First-principles data

Compound; Symmetry; Case; measured; Method; Result
Al2CuIrSc4; R-3m; +1% biaxial strain parallel to (0001), zero out-of-plane strain; -; DFT-PBE; "average DOS within approximately ±0.2 eV of the Fermi level 0.608 states/eV per atom; strain-induced change in total energy 2.530 meV atom⁻¹; average in-plane stress (σxx + σyy)/2 (tensile > 0) 2.274 GPa"
NbTaN2; P-6m2; sheared by +3.6% between the [1-100] and [0001] axes; -; DFT-r2SCAN; "average DOS within approximately ±0.2 eV of the Fermi level 0.170 states/eV per atom; average band velocity magnitude at EF 4.625 10⁵ m/s"
AgInTcCl6; R3; -; -; rVV10; average DOS within approximately ±0.2 eV of the Fermi level 0.847 states/eV per atom
SnNbS4; P2/m; -0.75% [010] uniaxial strain; -; optB88-vdW; average DOS within approximately ±0.2 eV of the Fermi level 0.433 states/eV per atom
InCu3; Pm-3m; -; -; DFT-PBE; "average DOS within approximately ±0.2 eV of the Fermi level 0.295 states/eV per atom; average band velocity magnitude at EF 11.56 10⁵ m/s; Hill-averaged shear modulus GH 35.18 GPa; isotropic Young's modulus in the Voigt–Reuss–Hill (VRH) scheme 95.34 GPa; elastic stiffness constant C11 131.4 GPa; elastic stiffness constant C12 98.63 GPa"
HfMoPt8; P-1; -2.4% uniaxial strain along [001]; -; vdW-DF; "average DOS within approximately ±0.2 eV of the Fermi level 1.058 states/eV per atom; strain-induced change in total energy 6.913 meV atom⁻¹; uniaxial stress σ (positive in tension) -5.662 GPa"
orthorhombic NiGe; Pnma; +2% uniaxial strain along [010]; -; DFT-PBE; "average DOS within approximately ±0.2 eV of the Fermi level 0.305 states/eV per atom; strain-induced change in total energy 1.843 meV atom⁻¹; uniaxial stress σ (positive in tension) 1.981 GPa"
RuCu4; R-3m; on the lattice of NiCu4; -; DFT-r2SCAN; average DOS within approximately ±0.2 eV of the Fermi level 0.584 states/eV per atom
HfZr2TiN4; Pmm2; -2% biaxial strain in the (001) plane; -; DFT-PBEsol; "average DOS within approximately ±0.2 eV of the Fermi level 0.248 states/eV per atom; strain-induced change in total energy 17.51 meV atom⁻¹; average in-plane stress (σxx + σyy)/2 (tensile > 0) -12.93 GPa"
TiNbGe4; F222; at 5 GPa; -; DFT-PBEsol; average DOS within approximately ±0.2 eV of the Fermi level 0.308 states/eV per atom
BaCd2Sb2; P-3m1; -; -; DFT-PBEsol; "average DOS within approximately ±0.2 eV of the Fermi level 0.040 states/eV per atom; Hill-averaged shear modulus GH 16.20 GPa; isotropic Young's modulus in the Voigt–Reuss–Hill (VRH) scheme 43.03 GPa; elastic stiffness constant C11 78.74 GPa; elastic stiffness constant C12 26.97 GPa; elastic stiffness constant C13 25.37 GPa"
TiHfSSe3; P3m1; -; -; PBE+D3(BJ); average DOS within approximately ±0.2 eV of the Fermi level 0.158 states/eV per atom
Fe2TaTi; Fm-3m; -; -; PW91; "average DOS within approximately ±0.2 eV of the Fermi level 0.778 states/eV per atom; average band velocity magnitude at EF 3.515 10⁵ m/s; spin polarization near the Fermi level 63.09 %; maximum local spin moment 0.634 Bohr magnetons"
TiS2; P-3m1; -; -; LDA (VWN); "average DOS within approximately ±0.2 eV of the Fermi level 0.207 states/eV per atom; average band velocity magnitude at EF 3.561 10⁵ m/s"
L21 InCu2Lu; -; -; -; revTPSS; "average DOS within approximately ±0.2 eV of the Fermi level 0.325 states/eV per atom; average band velocity magnitude at EF 7.230 10⁵ m/s"
MnLaSi2; Cmcm; +3.6% biaxial strain parallel to (100), zero out-of-plane strain; unstrained MnLaSi2 (Cmcm): ordered moment 2.07 μB (for Mn, 2 K, neutron powder diffraction); RPBE; "average DOS within approximately ±0.2 eV of the Fermi level 0.430 states/eV per atom; spin polarization near the Fermi level -10.67 %; maximum local spin moment 2.040 Bohr magnetons"
AuCd2Ag4Pd; R-3m; -; -; BLYP; average DOS within approximately ±0.2 eV of the Fermi level 0.342 states/eV per atom
AlB2-type YB2; -; -0.75% [1-100] uniaxial strain; -; optB88-vdW; "average DOS within approximately ±0.2 eV of the Fermi level 0.316 states/eV per atom; average band velocity magnitude at EF 6.071 10⁵ m/s"
hcp Cd; P63/mmc; -; -; PBE+D3(BJ); average DOS within approximately ±0.2 eV of the Fermi level 0.225 states/eV per atom
Ti2ZrHfSi4; Pmmm; -; -; TPSS; average DOS within approximately ±0.2 eV of the Fermi level 0.516 states/eV per atom
Zn3SiS; P3m1; -; -; r²SCAN+SOC; average DOS within approximately ±0.2 eV of the Fermi level 0.145 states/eV per atom
Te; Pm-3m; initial structure: R-3m; -; LDA (VWN); "average DOS within approximately ±0.2 eV of the Fermi level 0.601 states/eV per atom; average band velocity magnitude at EF 15.37 10⁵ m/s"
NiTe; R3m; -; -; DFT-r2SCAN; average DOS within approximately ±0.2 eV of the Fermi level 0.522 states/eV per atom
In4Ag3Sb; Pm; sheared by +2.25% between the [100] and [010] axes; -; DFT-r2SCAN; "average DOS within approximately ±0.2 eV of the Fermi level 0.345 states/eV per atom; strain-induced change in total energy 0.432 meV atom⁻¹; shear stress component 0.291 GPa"